CaAg2InS4 (I-42m) by r2SCAN+D3(BJ) -> heat of formation -0.9 eV per atom
In2SeS (P2/m) by r2SCAN+D3(BJ) -> density ρ 5.023 g/cm³, average nearest-neighbor distance 2.555 Å, unit-cell parameter a 6.837 Å, unit-cell edge length b 3.955 Å, length of lattice vector c 8.614 Å, lattice angle β of the conventional cell 104.8 °
CsAg2Bi (Pmmn) by HSE06 -> transverse elastic wave velocity in the polycrystal 1.123 km s⁻¹, Debye characteristic temperature from elastic data 114.1 K
NaLi2BiBr6 (R-3), +2.25% biaxial strain in the (0001) plane, other dimensions held by r2SCAN -> calculated VBM–CBM gap 3.7 eV
Ti3Ag5 (Amm2) by HSE06 -> cell volume per atom 17 A^3/atom
ZnCdTe2 (Pmn21) by PBEsol -> highest phonon frequency at q = 0 for the cell used in the calculation 182.6 cm-1, ΔE_mix vs. P42/mnm ZnTe and P42/mnm CdTe 9.641 meV/atom
W3Si4 (I4/mmm) by LDA -> heat of formation -0.4 eV per atom
Mg3CaO4 (Pmmm) by PBEsol -> calculated VBM–CBM gap 4.0 eV
YScAgIn (F-43m) by r2SCAN -> heat of formation -0.5 eV per atom
Sr2PdPt (R3m) by r2SCAN -> density of electronic states g(E) within roughly 0.2 eV on either side of the Fermi level 0.684 states/eV per atom, mean magnitude of the group velocity on the Fermi surface 2.362 10⁵ m/s
Ga5PAs4 (I-4) by MGGAC (remark: doubtful) -> CBM effective mass 0.32 m_e
Ba2Ca2SiGeSe8 (Pm) by r2SCAN -> heat of formation -1.6 eV per atom
InSn (P4/mmm), +2% [100] uniaxial strain by optPBE-vdW -> density of electronic states g(E) within roughly 0.2 eV on either side of the Fermi level 0.560 states/eV per atom, mean magnitude of the group velocity on the Fermi surface 10.38 10⁵ m/s
Sc4HfCu (P4/mmm), in the Sc4HfAg lattice by r2SCAN -> average nearest-neighbor distance 3.012 Å, average Cu-site bond length (12 nearest neighbors) 2.946 Å
Sn5Ge4Si3 (P3m1) by r2SCAN -> cell volume per atom 27 A^3/atom
Sc2TiN3 (I4/mmm) by HSE06 -> B_0 240 GPa
HfNb2TaC4 (Pmm2) by PET-OMat-S (machine-learned potential) (remark: without LO-TO splitting) -> highest-frequency Γ mode without LO–TO splitting 640 cm-1
SnPb5Si2 (I-4) by PBEsol -> cell volume per atom 34 A^3/atom
C6Br4O6Ru2 (C2/m), at p = 0.5 GPa by PET-OMat-S+D3(BJ) (machine-learned potential) -> cell volume per atom 19 A^3/atom
InBr2 (C2/m) by HSE06+D3 -> average In-site bond length (4 nearest neighbors) 2.648 Å
MoP2 (Cmc21), ε_biax = -2% in the (100) plane by r2SCAN -> distance from Mo to its farthest first-shell neighbor 2.485 Å, strain along the (100) plane normal 1.368 %
La2SnSe (R-3m) by PET-OMat-S (machine-learned potential) -> second-order elastic constant C44 41.12 GPa, ν_H 0.317, speed of sound (longitudinal, polycrystalline) 3.640 km s⁻¹, transverse elastic wave velocity in the polycrystal 1.883 km s⁻¹, Debye characteristic temperature from elastic data 197.2 K
LaIrZn (P-6m2), +1.6% uniaxial strain along [1-100] by HSEsol -> lowest Γ-point phonon frequency excluding acoustic modes (imaginary reported as negative) 66.40 cm-1
Ga3AlAs3Sb (R3m), +3.6% shear strain between [0001] and [1-100] by LDA -> strain energy E_s 3.399 meV/atom, τ_shear 1.293 GPa
SrAgZn2Sn (Imm2) by PBEsol -> density of electronic states g(E) within roughly 0.2 eV on either side of the Fermi level 0.453 states/eV per atom, shear modulus (VRH average) 23.81 GPa, VRH-averaged elastic modulus E 62.88 GPa, unscreened plasma energy averaged over polarisation directions 5.703 eV, direction-averaged resistivity scaling figure of merit (ρ_0λ) 12.32 10⁻¹⁶ Ω m², ν_H 0.321
CaSnAs2O8 (C2/m), in the CaSnP2O8 lattice by HSE06 -> lowest Γ-point phonon frequency excluding acoustic modes (imaginary reported as negative) -70.24 cm-1
Hg4Se3Te (R3m) by LDA (remark: without LO-TO splitting) -> highest-frequency Γ mode without LO–TO splitting 181 cm-1
Ca4SeTe3 (Cmmm), +3% uniaxial strain along [010], other dimensions held by PBEsol -> static dielectric constant 14
ZnCN2 (I-42d) by MACE-MPA-0 (machine-learned potential) -> cell volume per atom 14 A^3/atom; vs experiment: volume 13.16 Å³/atom (293 K, diffraction)
Pd2Si3 (P63/mmc), +1.2% [0001] uniaxial strain by rev-vdW-DF2 -> density of electronic states g(E) within roughly 0.2 eV on either side of the Fermi level 0.302 states/eV per atom, strain energy E_s 1.280 meV/atom, uniaxial stress (+ tensile, − compressive) 2.046 GPa
Mg3Mn3Se4Te2 (P3m1), ε_biax = +1% in the (0001) plane by PBEsol (remark: not the ground state; without LO-TO splitting) -> highest-frequency Γ mode without LO–TO splitting 286 cm-1
MgV2Rh3 (P4/mmm), on the lattice of MgTi2Rh3 by PBEsol -> density of electronic states g(E) within roughly 0.2 eV on either side of the Fermi level 1.232 states/eV per atom, spin polarization near the Fermi level 46.85 %, largest on-site spin moment 0.877 μ_B, unscreened plasma energy averaged over polarisation directions 3.399 eV, intraband plasma frequency ω_p (E ∥ ab) 3.937 eV, ħω_p,c 1.912 eV